| crystal | symmetry | system | theory | theoretical smallest direct gap [eV] | lab value |
|---|---|---|---|---|---|
| ordered Cd0.25Zn0.75S0.5Te0.5 | Cmm2 | under biaxial strain of -2% in the (010) plane | rSCAN | 1.041 | - |
| Sc3AlO6 | R3 | - | PBE | 4.514 | - |
| SnSi3O8 | P2/m | +0.75% uniaxial strain along [001] | r²SCAN | 3.870 | - |
| chalcopyrite In0.5Ga0.5P | - | under biaxial strain of +1.5% in the (001) plane | PBEsol+D3 | 0.939 | unstrained In0.5Ga0.5P (alloy, F-43m): band gap = 1.9 eV (295 K) |
| CsLiCaF4 | P4/mmm | - | r²SCAN | 5.125 | - |
| NaAgCl2 | P-3m1 | (0001) in-plane biaxial strain of -2.25%, no out-of-plane cell relaxation | WC | 1.525 | - |
| ZrPCl | P3m1 | - | PBE+D3(BJ) | 1.907 | - |
| ordered GeS0.5Se0.5 | Pm | under biaxial strain of +3% in the (001) plane | optB88-vdW | 1.207 | unstrained GeS0.5Se0.5 (alloy, Pnma): smallest direct gap = 1.38 eV (polarised absorption and photoreflectance) |
| ilmenite-type zinc metatitanate | R-3 | under biaxial strain of +2.4% in the (11-20) plane | PBEsol | 3.056 | unstrained ZnTiO3 (R-3): band gap = 3.1 eV |
| zinc-blende aluminum phosphide | - | - | GW (G₀W₀@PBEsol) | 4.112 | smallest direct gap = 3.56 eV (300 K) |
| ordered InSe0.5S0.5 | P3m1 | at 6 gigapascals | HSE06@PBE | 1.543 | - |
| SbI3 (antimony triiodide) | - | two-dimensional crystal, strained -0.8% along both in-plane axes | HSE06@PBE | 2.998 | - |
| CsH2PO4 | P21/m | +1.5% biaxial strain in the (001) plane, other dimensions held | PBE | 5.074 | - |
| BVO4 | I-4 | ε_[110] = -0.8%, uniaxial | PBEsol | 2.944 | - |
| α-lithium gallate | R-3m | ε_[0001] = -1%, uniaxial | r²SCAN | 4.948 | unstrained LiGaO2 (Pna21): band gap = 5.2 eV |
| Cs2SiF6 (cesium hexafluorosilicate) | Fm-3m | - | HSE06@PBE | 9.494 | - |